DFT results

rh-indium sesquioxide, (10-11) surface, thickness t = 9.2 Å by HSE06@PBE → electron affinity χ 5.77 eV [experimental value: In2O3 (Ia-3): electron affinity 4.5 eV]
Ge3C [P3m1] by DFT-PBE (remark: doubtful: it includes the strain energy of another functional's geometry) → ΔH_f 0.65 eV atom⁻¹
α-stannous oxide [P4/nmm], freestanding sheet, 2 monolayers by vdW-DF-cx → electron affinity χ 3.37 eV [experimental value: SnO (P4/nmm): electron affinity 3.8 eV (printed film about 4 nm thick, UPS)]
TiBiScRuO6 [R3] by DFT-PBEsol (remark: doubtful) → hole effective mass m_h* harmonically averaged over directions 4.828 m_e
IrPtGe2 [Pmn21] by DFT (r2SCAN) → average volume per atom 15.9 A^3/atom
PdNi5 [C2/m], (100) surface, thickness t = 11.3 Å by MEAM (force field) → surface energy per unit area 1.90 J/m²
lautite (CuAsS), neutral S-site vacancy (V_S), 24-site supercell by DFT-PBEsol → near-Fermi-level density of states (DOS, window half-width ≈ 0.4 eV) 0.113 states/eV per atom
ZrSn3Te8 [R-3m] by DFT-PBEsol → near-Fermi-level density of states (DOS, window half-width ≈ 0.4 eV) 0.616 states/eV per atom
Co7Al9 [Pm-3m], neutral antisite Al on the Co sublattice (Al_Co) (site 2 of 3), 32-site supercell, μ_Co at the Co-rich limit by DFT (LDA) (remark: doubtful: it includes the strain energy of another functional's geometry) → ΔE_f 1.98 eV
TaNb4VN6 [P-6] by DFT (r2SCAN) → average volume per atom 11.1 A^3/atom
lithium gallium oxide (LiGaO2) [P4_12_12] by SevenNet-l3i5 (machine-learned potential) → average volume per atom 11.7 A^3/atom [experimental value: LiGaO2 (Pna21): volume 10.75 Å³/atom (diffraction)]
Hf2Pt2S7Se [P1] by r2SCAN+rVV10 → calculated widest gap in the density of states around E_F 0.678 eV, calculated energy gap between occupied and unoccupied states 0.678 eV
NaAlSi [P4/nmm], Si-site Ga (Ga_Si), sublattice concentration 1/8 by DFT (LDA) → near-Fermi-level density of states (DOS, window half-width ≈ 0.4 eV) 0.180 states/eV per atom
tungsten mononitride (WN) [P6_3mc] by MACE-MPA-0 (machine-learned potential) → ΔH_f -0.16 eV atom⁻¹ [experimental value: WN (phase not stated): formation enthalpy -24 kJ/mol]
Ru4IrCu3Al6 [Amm2], Al-site Ga (Ga_Al) (site 3 of 6), Ga doping level: 16.7% by DFT-PBEsol → near-Fermi-level density of states (DOS, window half-width ≈ 0.4 eV) 0.505 states/eV per atom
zincblende magnesium selenide, (110) surface, thickness t = 4.2 Å by HSE06@PBE → calculated E_g (direct) 4.101 eV [experimental value: bulk MgSe (zinc blende, F-43m): band gap 4.05 eV (300 K)]
ZnGeO3 [R32] by DFT-PBE → ρ_calc 6.028 g/cm^3, mean nearest-neighbour distance 1.951 angstrom, unit cell dimension a 5.126 angstrom, c lattice constant 13.51 angstrom, average nearest-neighbor distance around Ge (CN = 6) 1.949 angstrom
Pd2Au3Cu2Si3 [P2/m] by PET-OMat-S (machine-learned potential) → ΔH_f -0.14 eV atom⁻¹
khatyrkite (Al2Cu), (100) surface, thickness t = 8.9 Å by DFT (LDA) → workfunction 4.36 eV
HfSnSe2Te2, sheet by DFT-PBEsol → calculated E_g 0.00 eV
HfSnO4 [Cmmm], (010) surface, thickness t = 6.9 Å by DFT-PBE → valence band maximum below the vacuum level 7.54 eV
Ga3As2Sb [Cm], neutral antisite Sb on the Ga sublattice (Sb_Ga) (next to 2 As and 2 Sb), 30-site supercell by DFT-PBE → total spin moment m_s of the cell 0.076 Bohr magnetons, largest on-site spin moment 0.009 Bohr magnetons
α-quartz SiO2 [P3221], (0001) surface, 7.3 Å film by DFT-PBEsol → calculated E_g (direct) 3.414 eV [experimental value: bulk SiO2 (P42/mnm): optical gap 8.75 eV (single crystal, 290 K, optical absorption threshold)]
CoTe [P63/mmc], (11-20) surface, 3.9 Å film by DFT-PBEsol → calculated E_g 0.00 eV